Simulation summary

According to WC, a (001) slab of BaPdGe (P2$_1$3) (13.5 Å thin film) (remark: doubtful: it includes the strain energy of another functional's geometry) has a surface energy σ of 1.0 J/m^2.
At the r2SCAN level, the In$_\text{Ti}$ defect in SrTiF$_6$ (Fm$\bar{3}$m) (1 of 4 replaced) shows a net μ$_{spin}$ per cell of 0.997 μ_B and a maximum site-projected spin moment of 0.114 μ_B.
At the MACE-MPA-0 (machine-learned potential) level, the (11-20) surface of BaIrPdO6 (P312) (10.5 Å film) shows a surface energy σ of 0.8 J/m^2.
At the HSE12s level, a (110) slab of PdAg$_2$GaF$_6$ (P$\bar{1}$) (6.5 Å thin film) shows a calculated energy gap of 0.0 eV.
According to PBEsol, a (11$\bar{2}$0) slab of Pt$_7$Ni$_2$ (P$\bar{3}$1m) (9.4 Å thin film) has a surface energy σ of 2.2 J/m^2.
At the PET-OMat-S (machine-learned potential) level, LaIrAl (P-62m) shows an E$_f$ of -0.8 eV per atom.
At the PBEsol level, Ti$_2$NiAl (I4/mmm) shows an electronic density of states near the Fermi level (within about 0.2 eV) of 1.129 states/eV per atom, a Hill-averaged shear modulus G$_H$ of 64.01 GPa, a modulus of elasticity (Hill average) of 166.2 GPa, an elastic stiffness constant C$_{11}$ of 222.9 GPa, an elastic stiffness constant C$_{12}$ of 91.74 GPa and an elastic stiffness constant C$_{13}$ of 112.0 GPa.
According to r2SCAN, the Al$_\text{Co}$ defect (site 1 of 2) in Co$_3$NiSi$_8$ (P4/mmm) (1 of 12 replaced) has a ΔE$_{sub}$ of 2.9 eV.
According to PBEsol, the Ir$_\text{S}$ defect in GaS (R$\bar{3}$m) (1 of 14 replaced) has a calculated largest energy gap near the Fermi level of 1.014 eV and a calculated energy separation between the highest filled and lowest empty states of 0.000 eV. Experimentally, GaS (3-layer polytype, R-3m) has a band gap of 2.55 eV (film, room-temperature photoluminescence).
At the PBEsol level, Co substituting for Cr in LaCrO3 (R-3c) (1 in 8) shows a net μ$_{spin}$ per cell of 3 μ_B and a maximum site-projected spin moment of 2.518 μ_B.
According to PBEsol, PtPdTeSe3 (Pc) has a unit-cell parameter a of 7.431 Å, a cell parameter along the b axis of 5.905 Å and a unit-cell parameter c of 6.031 Å.
At the r2SCAN level, YPt$_4$Ga$_2$Al (R$\bar{3}$m) shows an electronic density of states near the Fermi level (within about 0.4 eV) of 0.256 states/eV per atom.
At the r2SCAN level, Ca substituting for Rb in RbBaRhF6 (F-43m) (1 in 4) shows a net μ$_{spin}$ per cell of 1 μ_B and a maximum site-projected spin moment of 0.197 μ_B.
According to optB88-vdW, the Vac$_\text{Se}^{0}$ defect in Zn$_2$SnSe$_4$ (P$\bar{4}$2m) (28-atom supercell, elemental reference states) (remark: doubtful: it includes the strain energy of another functional's geometry) has a formation energy of 1.5 eV.
At the PBEsol level, a (11$\bar{2}$0) slab of AlB2-type ScZn$_2$ (10.7 Å thin film) shows a calculated energy gap of 0.0 eV.
At the SG4 level, a (11$\bar{2}$0) slab of Cd$_4$S$_3$Te (R3m) (8.5 Å thin film) (remark: doubtful: it includes the strain energy of another functional's geometry) shows a surface energy σ of 0.3 J/m^2.